Simulation summary

Compound; Space group; Case; Theory; Remark; Result; experiment
1T-NiTe2; P-3m1; -; rev-vdW-DF2; -; "unit-cell parameter a 3.863 Å; length of lattice vector c 5.256 Å; crystallographic density D_x 7.672 g/cm³; nearest-neighbor distance averaged over all atoms 2.591 Å"; a = 3.869, c = 5.308 Å (melonite, cadmium iodide type), density = 7.58 g/cm³ (melonite, 298 K, X-ray cell volume)
W2Se3S; -; 2D sheet, uniaxial ε = +1% along the shortest lattice translation; DFT-PBE; -; "directionally averaged hole effective mass (harmonic mean) 0.423 m₀; energy relative to the unstrained structure 1.092 meV/atom; uniaxial stress (tension positive) 1.158 N/m"; -
NaLaS2; R-3m; -; DFT-PBEsol; -; V/N 24.8 Å³/atom; -
RuRh2Ni; P3m1; -; DFT-PBEsol; -; V/N 12.8 Å³/atom; -
CsCl-type AlNi; -; -; DFT-PBEsol; -; DOS near E_F (about ±0.2 eV) 0.414 states/eV per atom; -
orthorhombic TiSO5; Pnma; -1% strain applied along the [010] axis; CHGNet 0.3.0 (machine-learned potential); -; V/N 14.0 Å³/atom; unstrained TiSO5 (Pnma): volume = 12.95 Å³/atom (298 K, diffraction)
tetragonal PtNi3Al4; P4/mmm; (001) in-plane biaxial strain of +1.6%; MACE-MPA-0 (machine-learned potential); -; V/N 12.7 Å³/atom; -
CsSnBrI2 perovskite; P4/mmm; -; r2SCAN+rVV10; -; calculated min. direct gap 0.434 eV; CsSnBrI2 (alloy, Pm-3m): band gap = 1.37 eV (film, optical absorption onset)
BaPbTi2O6; P4/mmm; -2.25% biaxial strain in the (001) plane; SevenNet-0 (machine-learned potential); -; V/N 12.5 Å³/atom; -
Co4GeSi3; R3; +2% uniaxial strain along [11-20]; DFT-PBEsol; -; "energy relative to the unstrained structure 3.781 meV/atom; longitudinal stress in uniaxial tension (+) or compression (−) 5.591 GPa"; -
rhombohedral InGaZnO4; R3m; -; DFT-r2SCAN; -; calculated bandgap 1.72 eV; InGaZnO4 (R-3m): band gap = 3.5 eV (single crystal)
trigonal Ga2PAs; P3m1; -0.8% strain applied along the [0001] axis; DFT (LDA); -; mean ε_trans 0.135 %; -
2H-ZnSe; -; (0001) in-plane biaxial strain of +1.5%; DFT-PBEsol; without LO-TO splitting; highest Γ-point phonon frequency 212 cm-1; unstrained ZnSe (zinc blende, F-43m): highest zone-centre phonon = 205 cm⁻¹ (powder, 300 K, Raman scattering)
cubic CsPbCl3; Pm-3m; -; PET-OMat-S (machine-learned potential); -; incompressibility 22 GPa; bulk modulus = 20.5 GPa (cubic perovskite, 323 K, adiabatic, from single-crystal constants, pulse ultrasonic elastic constants)
tetragonal RuIrO4; P-42_1m; (110) in-plane biaxial strain of -1.5%; DFT-PBEsol; -; calculated bandgap 0.00 eV; -
tetragonal K2MgH4; I4/mmm; (001) in-plane biaxial strain of +3.6%; AM05; -; "energy relative to the unstrained structure 5.816 meV/atom; mean biaxial stress (tension positive) 1.621 GPa"; -
orthorhombic GaAl2B3N6; Amm2; at a pressure of 2 GPa; DFT (LDA); -; V/N 10.5 Å³/atom; -
trigonal BePbSSe; P3m1; -; DFT (LDA); doubtful: it includes the strain energy of another functional's geometry; ΔE_f -0.51 eV atom⁻¹; -
Mo7Ag; C2/m; +1% biaxial strain in the (001) plane; DFT-PBEsol; -; V/N 15.6 Å³/atom; -
orthorhombic Sc3AlGaN5; Imm2; (010) in-plane biaxial strain of +0.75%; DFT-r2SCAN; -; "min. optical phonon freq. at Γ (imag. as negative) 33.97 cm-1; ε_∞ (isotropic average) 8.022; static refractive index n(0) averaged over directions 2.832"; -
cubic SrTiO3; -; -; DFT-r2SCAN; -; calculated bandgap 2.30 eV; band gap = 3.2 eV (298 K)
tetragonal KLaZr2O6; I-42m; at a pressure of 3 GPa; DFT (LDA); -; ΔV/V_0 -1.627 %; -
tetragonal Nb5Ge3; -; -4.5% (110) biaxial strain, out-of-plane dimension fixed; DFT-PBE; -; "DOS near E_F (about ±0.4 eV) 0.422 states/eV per atom; energy relative to the unstrained structure 105.4 meV/atom; mean biaxial stress (tension positive) -24.28 GPa"; -
K5CuSe3; P-62m; -; PBE+D3; -; calculated min. direct gap 0.642 eV; -